Compound & Space group & Case & experimental value & Functional & Remark & Result \\
\hline
ordered BiSe$_{1.75}$S$_{0.25}$ & Cm, monoclinic & -2.4% [010] uniaxial strain, lateral dimensions fixed & - & r²SCAN+D3(BJ) & - & mean NN distance 2.589 Å; shortest center-to-vertex distance in the Se coordination polyhedron 2.346 Å; largest Se–ligand distance in the first coordination shell 2.933 Å \\
RhSn$_2$ & Cmce, orthorhombic & under uniaxial strain of -1% in the [100] direction & - & PBEsol & - & strain energy 0.908 meV atom⁻¹; σ$_{uniaxial}$ (tensile > 0) -1.386 GPa \\
ordered In$_{0.6}$Al$_{0.4}$P$_{0.6}$Sb$_{0.4}$ & Imm2, orthorhombic & - & - & PBEsol & - & calculated direct band gap 0.469 eV \\
FeTi$_2$Si$_2$ & C2/m, monoclinic & - & - & PET-OMat-S (machine-learned potential) & without LO-TO splitting & ω$_{max}$(Γ) 474 cm^-1 \\
NiAs-type magnesium telluride & P6$_3$/mmc, hexagonal & under uniaxial strain of +0.5% in the [1-100] direction & unstrained MgTe (F-43m): band gap = 3.6 eV & SCAN0 & - & calculated direct band gap 3.827 eV; strain energy 0.113 meV atom⁻¹; σ$_{uniaxial}$ (tensile > 0) 0.334 GPa \\
CsVCl$_6$ & F-43m, cubic & - & - & LDA+SOC & - & formation energy -1.48 eV per atom \\
lead(II,IV) oxide & P2$_1$/c, monoclinic & - & Pb3O4 (Pbam): volume = 18.19 Å³/atom (180 K, diffraction) & r²SCAN+rVV10 & - & volume per atom 18.3 Å3/atom \\
Rb2Li2ZrSe4 & C222 & - & - & PET-MAD-S 1.6+D3(BJ) (machine-learned potential) & - & G$_{Hill}$ 11.39 GPa; Hill-averaged Young's modulus 28.45 GPa; Poisson's ratio (Voigt–Reuss–Hill average) 0.249; polycrystalline longitudinal sound velocity 3.012 km s⁻¹; aggregate shear-wave velocity V$_S$ 1.740 km s⁻¹; Debye temperature derived from elastic moduli 187.1 K \\
Sb2Ga3As5 & Imm2 & - & - & r²SCAN & - & calculated direct band gap 1.331 eV \\
B1 zinc sulphide & - & -2.4% (001) biaxial strain, out-of-plane dimension fixed & - & LDA & - & density of states N(E) averaged over approximately E$_F$ ± 0.2 eV 0.225 states/eV per atom; mean magnitude of the group velocity on the Fermi surface 4.109 10⁵ m/s; strain energy 15.94 meV atom⁻¹; direction-averaged in-plane stress σ$_{ip}$ (positive for tension) -6.994 GPa \\
LLF & P2/c, monoclinic & - & - & LDA+SOC & - & electron band mass 0.65 m₀ \\
B2 CoGa & - & under biaxial strain of -0.75% in the (111) plane & unstrained CoGa (Pm-3m): a = 2.878 Å (diffraction) & r²SCAN & - & unit-cell edge length a 2.835 Å; ρ$_{calc}$ 9.378 g cm⁻³; mean NN distance 2.448 Å; shortest center-to-vertex distance in the Ga coordination polyhedron 2.448 Å; largest Ga–ligand distance in the first coordination shell 2.476 Å; ε$_{zz}$ (z normal to the (111) plane) 0.526 % \\
BaHfBi$_2$O$_8$ & C2/m, monoclinic & - & - & mBEEF & - & calculated energy band gap 0.96 eV \\
Li$_2$AuSb & F-43m, cubic & under uniaxial strain of +1.5% in the [110] direction & unstrained Li2AuSb (F-43m): volume = 16.71 Å³/atom (diffraction) & LAK & - & volume per atom 18.5 Å3/atom \\
CrNi$_4$ & I4/m, tetragonal & - & - & MEAM (force field) & without LO-TO splitting & ω$_{max}$(Γ) 292 cm^-1 \\
Ca$_2$Ir$_2$Al$_7$Cd & P2/m, monoclinic & - & - & r²SCAN & - & formation energy -0.55 eV per atom \\
Ni$_4$FeGa$_5$ & P4/mmm, tetragonal & in the unit cell of Ru$_4$FeGa$_5$ & - & r²SCAN & doubtful: the result may have an error that comes from the set-up or the analysis & Ni-site bond distance averaged over the first neighbor shell 2.707 Å \\
C3H12InN & R3m & - & - & rVV10 & - & electron band mass 1.75 m₀ \\
Pt$_6$Pd$_5$Si & Cmmm, orthorhombic & in the unit cell of Pt$_6$Ni$_5$Si & - & HSE06 & - & density of states N(E) averaged over approximately E$_F$ ± 0.4 eV 0.712 states/eV per atom \\
Mg2Ge2NSb3 & C2 & - & - & PBEsol & - & density of states N(E) averaged over approximately E$_F$ ± 0.2 eV 0.068 states/eV per atom \\
Ag3CuRu2 & Amm2 & - & - & SevenNet-l3i5 (machine-learned potential) & - & formation energy 0.53 eV per atom \\
BePbHgSe$_3$ & Cm, monoclinic & in the unit cell of BeCdHgSe$_3$ & - & HSE06 & - & calculated direct band gap 2.247 eV \\
LiPtSn & F-43m, cubic & - & - & PBEsol & - & volume per atom 19.2 Å3/atom \\
Al$_4$BN$_4$P & R3m, rhombohedral & - & - & PBEsol & - & formation energy -0.83 eV per atom \\
Al$_4$Ni$_3$Ag & P-4m2, tetragonal & under uniaxial strain of -0.8% in the [001] direction & - & EAM (force field) & - & strain energy 0.181 meV atom⁻¹; σ$_{uniaxial}$ (tensile > 0) -0.467 GPa \\
P2-NaCoO2 & P63/mmc & - & - & PET-OMat-S (machine-learned potential) & - & G$_{Hill}$ 80.08 GPa; Hill-averaged Young's modulus 200.6 GPa; C$_{11}$ 297.6 GPa; C$_{12}$ 81.78 GPa; C$_{13}$ 62.52 GPa; C$_{33}$ 222.0 GPa \\
Fe$_3$Sn$_2$Ge & P6/mmm, hexagonal & parallel spin alignment & - & r²SCAN & - & density of states N(E) averaged over approximately E$_F$ ± 0.2 eV 0.491 states/eV per atom; maximum spin magnetic moment on a single atom 2.567 μ_B \\
Ca2MoSeO8 & I-4 & +5.4% shear strain between [110] and [001] & - & PET-MAD-S 1.6 (machine-learned potential) & - & strain energy 4.455 meV atom⁻¹; shear stress component 2.059 GPa \\
BaSiBr$_6$ & Fm-3m, cubic & - & - & HSE06 & - & volume per atom 43.5 Å3/atom \\
anti-ThCr2Si2-type Gd$_2$BiO$_2$ & - & [001]–[100] shear strain: +4.5% & - & r²SCAN & - & magnetic moment per atom 2.80 Bohr magnetons per atom \\
ordered Ru$_3$Al$_{2.5}$Ga$_{1.5}$ & Pm, monoclinic & - & - & r²SCAN & - & formation energy -0.46 eV per atom \\
Rb$_2$SrCdAs$_2$ & P-4m2, tetragonal & - & - & r²SCAN+D4+SOC & - & calculated direct band gap 0.884 eV \\